First-principles data

tetragonal ordered Al0.5In0.5N (space group P4/mmm, tetragonal) by GW (G0W0 from PBE) => calculated E_gap 1.76 eV; vs lab value: Al0.5In0.5N (alloy, wurtzite, P63mc): optical gap 2.56 eV (film, sputtered on sapphire, degenerate n-type 10^20-10^21 cm-3, Burstein-Moss shifted)
monoclinic indium monoselenide, +0.75% (010) biaxial strain by PBE+D3 (remark: doubtful: it relaxed to a cell whose proportions differ from the given one's by over 8%) => volume per atom 28.3 Å^3/atom
hexagonal Ni6Ge2P (space group P-62m, hexagonal), under biaxial strain of +2% in the (0001) plane, other dimensions fixed by DFT (PBEsol) => average nearest-neighbor distance ⟨dNN⟩ 2.310 angstrom, min. P–1NN distance 2.234 angstrom, maximum first-shell P–neighbour separation r_max 2.376 angstrom
trigonal YScInN3 (space group P3m1, trigonal) by DFT (PBEsol) => C33 343.3 GPa, C44 89.09 GPa, VRH Poisson's ratio 0.260, polycrystalline longitudinal sound velocity 7.171 km s⁻¹, speed of sound (shear waves, polycrystal) 4.084 km s⁻¹, θD from the mean sound velocity 579.8 K
cubic Fe2Al3Si (space group Fd-3m, cubic) by DFT (PBE) => volume per atom 12.9 Å^3/atom
tetragonal ordered Mo0.5W0.5B (space group I4_1md, tetragonal) by MACE-MPA-0 (machine-learned potential) => lowest q = 0 optical phonon frequency ν_opt (minus sign if imaginary) 123.6 cm^-1
tetragonal YTaO4 (yttrium tantalate) (space group P-4m2, tetragonal) by DFT (PBE) (remark: doubtful: it includes the strain energy of another functional's geometry) => E_form -3.03 eV/atom; vs lab value: YTaO4 (M' monoclinic, P2/c): formation enthalpy -2067 kJ/mol, or -3.571 eV/atom (powder, 298 K, oxide melt solution calorimetry with literature oxide enthalpies)
orthorhombic In2Ga2PAs2Sb (space group Pmm2, orthorhombic), +0.8% strain applied along the [001] axis by PBEsol+D3(BJ) => volume per atom 25.4 Å^3/atom